Calculated properties

Crystal & Symmetry & Case & measured & Theory & Volume per atom [Å³ per atom] \\
\hline
CoFe & P-3m1 & - & CoFe (Pm-3m): volume = 11.66 Å³/atom (diffraction) & MEAM (force field) & 11.4 \\
CuAl$_{3}$ & Cmmm, orthorhombic & - & - & AM05 & 14.7 \\
NaLuO$_{2}$ & I4$_{1}$/amd, tetragonal & +0.75% biaxial strain in the (001) plane & - & optB88-vdW & 13.1 \\
AgInFe$_{2}$Te$_{4}$ & I-42m, tetragonal & -0.75% biaxial strain in the (001) plane & - & DFT (PBEsol) & 28.7 \\
AgCuS & Cmcm & -3.6% biaxial strain in the (010) plane & unstrained AgCuS (Cmcm): volume = 18.00 Å³/atom (diffraction) & r2SCAN meta-GGA & 17.7 \\
orthorhombic silicon diselenide & Ibam, orthorhombic & +0.75% biaxial strain in the (001) plane & unstrained SiSe2 (Ibam): volume = 28.28 Å³/atom (diffraction) & CHGNet 0.3.0+D3(BJ) (machine-learned potential) & 26.3 \\
Y$_{2}$Sc$_{2}$Al$_{3}$N$_{7}$ & R-3m, rhombohedral & +3.6% biaxial strain in the (0001) plane & - & PET-OMat-S (machine-learned potential) & 11.7 \\
Ti$_{4}$S$_{5}$SeTe$_{2}$ & P3m1, trigonal & at 2 GPa & - & PBE+D3(BJ) & 19.5 \\
ZrTi$_{3}$Si$_{8}$ & Amm2, orthorhombic & +1.5% uniaxial strain along [100] & - & PET-MAD-S 1.6 (machine-learned potential) & 14.9 \\
hcp Zn & P63/mmc & - & volume = 15.21 Å³/atom (diffraction) & PBE+D3(BJ) & 14.5 \\
gold diantimonide & Fm-3m, cubic & - & volume = 24.57 Å³/atom (diffraction) & PET-OMat-S (machine-learned potential) & 27.0 \\
delafossite cuprous aluminate & R-3m, rhombohedral & +1.2% biaxial strain in the (0001) plane & unstrained CuAlO2 (R-3m): volume = 10.04 Å³/atom (diffraction) & DFT-LDA & 9.8 \\
ScInAl$_{2}$O$_{6}$ & R3, rhombohedral & - & - & DFT (PBEsol) & 9.9 \\
Rb$_{2}$PdAgF$_{6}$ & I4/mmm, tetragonal & -2% uniaxial strain along [001] & - & r2SCAN meta-GGA & 16.3 \\
MgZn2O3 & I-4m2 & - & - & DFT (PBE) & 12.5 \\
PtNiCu$_{2}$Al$_{4}$ & Pmm2, orthorhombic & - & - & PET-OMat-S (machine-learned potential) & 13.4 \\
TaMoN$_{2}$ & P-6, hexagonal & +2% uniaxial strain along [11-20] & - & DFT (PBE) & 11.4 \\
Hf2Pd & I4/mmm & - & volume = 19.48 Å³/atom (diffraction) & PET-OMat-S (machine-learned potential) & 19.6 \\
ThCN & C2/m, monoclinic & - & - & r2SCAN meta-GGA & 17.0 \\
Sn$_{2}$PbSi & Pmm2, orthorhombic & +1.5% biaxial strain in the (001) plane & - & DFT (PBE) & 34.4 \\
AuAg$_{9}$InSn & P4mm, tetragonal & - & - & DFT (PBEsol) & 17.5 \\
Ru2GaP & P21 & -3% uniaxial strain along [001] & - & MACE-MPA-0 (machine-learned potential) & 13.6 \\
BaSnGe3O9 & P-6c2 & - & volume = 15.04 Å³/atom (diffraction) & MACE-MPA-0 (machine-learned potential) & 15.8 \\
Zn2AsBr & P3m1 & -1.5% biaxial strain in the (11-20) plane & - & PET-MAD-S 1.6 (machine-learned potential) & 25.1 \\
LuY & Pm-3m, cubic & - & - & SevenNet-l3i5 (machine-learned potential) & 31.2 \\
CoNiCu$_{2}$ & Pmm2, orthorhombic & +1.5% uniaxial strain along [001] & - & PET-OMat-S (machine-learned potential) & 11.4 \\
hexagonal GdCu$_{5}$ & - & +1% biaxial strain in the (0001) plane & unstrained GdCu5 (P6/mmm): volume = 14.93 Å³/atom (diffraction) & DFT (PBEsol) & 14.6 \\
Mg3ZnO4 & Cmmm & - & - & rigid-ion Morse (force field) & 9.4 \\
sulfur & P3$_{1}$21, trigonal & +0.8% biaxial strain in the (11-20) plane & unstrained S (Fddd): volume = 25.52 Å³/atom (diffraction) & PET-OMat-S+D3(BJ) (machine-learned potential) & 23.3 \\
spinel CoNi$_{2}$S$_{4}$ & - & at 12 GPa & - & PET-OMat-S (machine-learned potential) & 13.6 \\
CaNiSi$_{2}$O$_{6}$ clinopyroxene & - & +1% uniaxial strain along [001] & unstrained CaNiSi2O6 (C2/c): volume = 10.88 Å³/atom (diffraction) & rigid-ion Morse (force field) & 11.2 \\
Cs2InSbBr6 & Fm-3m & - & - & DFT (PBEsol) & 38.1 \\